DFT results

Formula & Space group & System & Method & Remark & Result & expt. \\
\hline
ScF$_3$ & Pm$\bar{3}$m & -2% [110] uniaxial strain & HSE06 & - & calculated VBM–CBM gap 8.79 eV & - \\
Hf3TiS5Se3 & P3m1 & - & r²SCAN+D3(BJ) & doubtful: the gap is so narrow that the bands may be crossed or inverted & calculated minimum direct energy gap 0.344 eV & - \\
CH$_3$Cl$_3$Sn & Pnma & at p = 6 GPa & r²SCAN+D3(BJ) & - & average volume per atom 14.7 Å^3/atom & CH3Cl3Sn (Pnma) at ambient pressure: volume 20.38 Å³/atom (293 K, diffraction) \\
Sr3HfMn2O9 & P-3m1 & - & r2SCAN & - & orientationally averaged effective hole mass (harmonic average) 1.299 m₀; maximum local spin moment 2.731 μ_B & - \\
Zr$_6$NO & R$\bar{3}$ & - & r2SCAN & - & elastic stiffness c33 224.9 GPa; elastic stiffness c44 79.93 GPa; Poisson's ratio (Voigt–Reuss–Hill average) 0.292; polycrystalline longitudinal elastic wave velocity v$_l$ 5.878 km/s; transverse elastic wave velocity in the polycrystal 3.185 km/s; Θ$_D$ (elastic) 402.8 K & - \\
TaNb6WC4 & P3m1 & - & MS0 & - & DOS within ~0.4 eV of E$_F$ 0.388 states/eV per atom & - \\
ZrIr$_7$ & Fm$\bar{3}$m & -1% [110] uniaxial strain & r2SCAN & - & calculated VBM–CBM gap 0.00 eV & - \\
BeHgGe$_2$P$_4$ & I$\bar{4}$ & - & HSEsol & - & calculated VBM–CBM gap 1.56 eV & - \\
Sc$_5$Ag$_4$Li & P4/mmm & - & MACE-MPA-0 (machine-learned potential) & - & lowest optical-branch frequency at the BZ center (negative for an imaginary mode) 47.19 cm-1 & - \\
TlGaTe$_2$ & I4/mcm & - & PET-MAD-S 1.6 (machine-learned potential) & - & modulus of rigidity (Hill average) 12.38 GPa; VRH Young's modulus 31.60 GPa; elastic stiffness c11 35.74 GPa; elastic stiffness c12 15.86 GPa; elastic stiffness c13 13.15 GPa; elastic stiffness c33 60.38 GPa & - \\
GaSbSe & Cm & at p = 4 GPa & r²SCAN+rVV10 & - & m$_e$* 0.49 m₀ & - \\
Ti$_6$C & P$\bar{3}$1m & same cell size and shape as Sc$_6$C & HSE06 & - & calculated VBM–CBM gap 0.00 eV & - \\
Fe$_6$CoPt$_2$Ni & P4mm & - & SevenNet-0 (machine-learned potential) & - & average volume per atom 12.5 Å^3/atom & - \\
Ca$_2$MnSbO$_6$ & C2/m & +2.4% [001]/[010] shear strain & PBEsol & not the ground state; doubtful: the gap is so narrow that the bands may be inverted & orientationally averaged effective hole mass (harmonic average) 1.631 m₀ & - \\
InAlB$_2$P$_4$ & P3m1 & (0001) plane strained biaxially by -4.5% & vdW-DF-C09 & - & DOS within ~0.2 eV of E$_F$ 0.255 states/eV per atom & - \\
Al$_3$Sb$_2$Se & Immm & - & SG4 & - & average volume per atom 21.6 Å^3/atom & - \\
Fe$_3$Co$_2$PdNi$_6$ & Pm & - & EAM (force field) & - & modulus of rigidity (Hill average) 57.08 GPa; VRH Young's modulus 152.4 GPa; Poisson's ratio (Voigt–Reuss–Hill average) 0.335; polycrystalline longitudinal elastic wave velocity v$_l$ 5.069 km/s; transverse elastic wave velocity in the polycrystal 2.525 km/s; Θ$_D$ (elastic) 373.7 K & - \\
C10H6Cl2N2O4 & P-1 & +1% biaxial strain in the (001) plane & r²SCAN+D3(BJ) & - & calculated minimum direct energy gap 1.598 eV & - \\
HfSnSe2Te2 & P3m1 & - & HSE03 & - & calculated VBM–CBM gap 0.00 eV & - \\
Zn$_2$SnAs$_3$ & Cm & chemically ordered, Cm & MACE-MPA-0 (machine-learned potential) & - & average volume per atom 25.5 Å^3/atom & - \\
CaAsO$_3$ & R$\bar{3}$ & - & SevenNet-l3i5+D3(BJ) (machine-learned potential) & - & formation energy per atom -2.00 eV/atom & - \\
CaMnPH & P6$_3$mc & - & LDA & not the ground state & magnetic moment per atom 0.00 μ_B/atom & - \\
Tl$_2$NiH$_4$ & I4/mmm & - & PBEsol & - & formation energy per atom 0.20 eV/atom & - \\
Mg5MnPt6 & Immm & - & PBEsol+DMFT & not the ground state & largest paramagnetic-state d-shell local moment at long times 3.961 μ_B; largest instantaneous d-electron local moment 4.053 μ_B & - \\